DFT results

Calculations on GeSi₃C₄ (Pmm2, orthorhombic) with rev-vdW-DF2 yield an average DOS within approximately ±0.2 eV of the Fermi level of 0.185 states/eV per atom.

With r2SCAN, we obtain for MnSe (R-3m) (remark: doubtful: it includes the strain energy of another functional's geometry) a formation energy from the elements of -0.90 eV atom⁻¹. In the lab, MnSe (Fm-3m) shows a formation enthalpy of -154.81 kJ/mol.

With r2SCAN, we obtain for In₂Ga₂Sb₃As (R3m, rhombohedral) a theoretical density of 5.536 g/cc, an average nearest-neighbour interatomic distance of 2.643 angstrom, a unit-cell parameter a of 4.407 angstrom, a c of 43.29 angstrom and an average distance from the Sb site to its 4 nearest neighbors of 2.728 angstrom.

Calculations on TbPr₂Ru₈Fe₃ (Immm, orthorhombic) with PBE yield a formation energy from the elements of 0.04 eV atom⁻¹.

Calculations on SnSi₅Ge₆ (P4̄m2, tetragonal) with PET-OMAD-S (machine-learned potential) yield a compression modulus of 70 GPa.

With PBEsol, we obtain for GaSc₃O₆ (R3, rhombohedral) (biaxial ε∥ = -0.5%, (0001) plane) a volume per atom of 11.0 Å3/atom.

Calculations on Ba₂PbO₄ (I4/mmm, tetragonal) (in the Ba₂SnO₄ lattice) with PBE yield a compression modulus of 121 GPa.

With PBE, we obtain for CdHgTe2 (Pmn21) (remark: doubtful) a shear modulus (VRH average) of 11.55 GPa, a VRH Young's modulus of 31.15 GPa, an isotropic Poisson ratio (VRH) of 0.348, a longitudinal wave speed cL in a polycrystal of 2.775 km s⁻¹, a transverse sound velocity vt of the polycrystalline aggregate of 1.338 km s⁻¹ and a Debye characteristic temperature from elastic data of 134.9 K.

With LDA (VWN), we obtain for InS (P6₃/mmc, hexagonal) (B4-type starting model) (remark: doubtful: it includes the strain energy of another functional's geometry) a total energy with respect to the P63/mmc structure of 184.8 meV per atom.

With PBEsol, we obtain for Mo₂Co₃Pt₃ (Pmmm, orthorhombic) a magnetic moment of 0.20 μB per atom.

Calculations on antifluorite Be₂Si (biaxial ε∥ = -0.5%, (001) plane) with PBEsol yield a theoretical density of 2.116 g/cc, an average nearest-neighbour interatomic distance of 2.273 angstrom, a minimum distance from Si to its nearest neighbors of 2.273 angstrom, a maximum distance from Si to its first-shell neighbors of 2.273 angstrom and a strain component in the direction normal to (001) of 0.604 %.

With WC, we obtain for Pb₂SeS (P4/mmm, tetragonal) (+2.4% [001] uniaxial strain) a calculated minimum direct energy gap of 0.386 eV. As measured, unstrained PbS0.5Se0.5 (alloy, Fm-3m) has a band gap of 0.33 eV (300 K).

Calculations on GeSi₃C₆ (Cm, monoclinic) with GFN1-xTB (tight binding) (remark: doubtful: it relaxed to a cell whose proportions differ from the given one's by over 8%; without LO-TO splitting) yield a maximum zone-center phonon frequency (no LO-TO splitting) of 1111 cm⁻¹.

With PBEsol, we obtain for Ni3Ga (Fm-3m) a calculated bandgap of 0.00 eV. Measurements on Ni3Ga (Cu3Au type, Pm-3m) find a band gap of 0 eV (a metal, no gap).

With PBE0@PBE, we obtain for Ga₂PBr (R3m, rhombohedral) (in the Ga₂PCl lattice) a calculated bandgap of 2.14 eV.

Calculations on LaMn2Si2 (I4/mmm) (+4.5% uniaxial strain along [110], other dimensions held) with MACE-MPA-0 (machine-learned potential) yield a strain energy of 17.44 meV per atom and an applied uniaxial stress (σ > 0 for tension) of 6.614 GPa.

With PBEsol, we obtain for Cd₂SnO₄ (Fd3̄m, cubic) a volume per atom of 13.8 Å3/atom. When Cd2SnO4 (Pbam) is measured, the volume is 12.51 Å³/atom (diffraction).

With PBEsol, we obtain for SnGe2Te3 (P1) a volume per atom of 27.6 Å3/atom.

Calculations on Mg₂GeSiO₆ (Cc, monoclinic) (+4.5% shear, axes [100] and [010]) with RPBE yield a harmonic mean of the directional hole effective masses of 3.917 m_e.

Calculations on zinc-blende SiC (under 4 GPa) with PBEsol+D3(BJ) (remark: without LO-TO splitting) yield a maximum zone-center phonon frequency (no LO-TO splitting) of 820 cm⁻¹. As measured, SiC (3C (zinc blende), F-43m) at ambient pressure has a highest zone-centre phonon of 797.5 cm⁻¹ (292 K, FTIR reflectance).

Calculations on anti-Ruddlesden-Popper Ca₄Sb₂O (biaxial ε∥ = +0.8%, (001) plane) with PBE+D3(BJ) yield an electron effective mass m* of 0.20 m_e.

Calculations on ZnRh (Pm3̄m, cubic) with PET-OMat-S (machine-learned potential) (remark: without LO-TO splitting) yield a maximum zone-center phonon frequency (no LO-TO splitting) of 216 cm⁻¹.

With MACE-MPA-0 (machine-learned potential), we obtain for Ta₃TiVC₅ (I4mm, tetragonal) (remark: without LO-TO splitting) a maximum zone-center phonon frequency (no LO-TO splitting) of 694 cm⁻¹.

Calculations on a sheet of VReS4 with r2SCAN yield a harmonic mean of the directional hole effective masses of 2.743 m_e.

With PBE+D3(BJ), we obtain for SnO (Pmn2₁, orthorhombic) (-2% [001] uniaxial strain) a volume per atom of 18.5 Å3/atom. Measurements on unstrained SnO (P4/nmm) find a volume of 17.48 Å³/atom (diffraction).

With HSE06@PBE, we obtain for MgZnO2 (R-3m) a calculated minimum direct energy gap of 4.555 eV. In experiments on MgZnO2 (alloy, P63mc), the band gap is 4.5 eV (film).

Calculations on Ga3AlAs4 (P-4m2) with PBE yield a unit-cell parameter a of 4.066 angstrom, a c of 11.46 angstrom, a theoretical density of 4.696 g/cc and an average nearest-neighbour interatomic distance of 2.485 angstrom.

Calculations on In₃P₂Sb (P3m1, trigonal) with PBE yield a volume per atom of 29.7 Å3/atom.

With PBE, we obtain for an isolated sheet of PbCl₂ (both in-plane lattice constants changed by +3%) a strain energy of 6.717 meV per atom and an avg. in-plane σ2D (tension > 0) of 0.608 N/m.

With rigid-ion Morse (force field), we obtain for SrZrO3 (Pnma) a volume per atom of 14.0 Å3/atom. When SrZrO3 (Pnma) is measured, the volume is 13.79 Å³/atom (diffraction).

Calculations on SiSn (I4̄m2, tetragonal) with PBE yield an average DOS within approximately ±0.2 eV of the Fermi level of 0.418 states/eV per atom and a Fermi-surface average of vF of 12.23 10⁵ m/s.

With optB88-vdW, we obtain for CuPt-ordered InGaP₂ a calculated minimum direct energy gap of 0.379 eV. Measurements on InGaP2 (R3m) find a band gap of 1.85 eV (CuPt-ordered, 298 K, ordered alloy, smallest gap observed).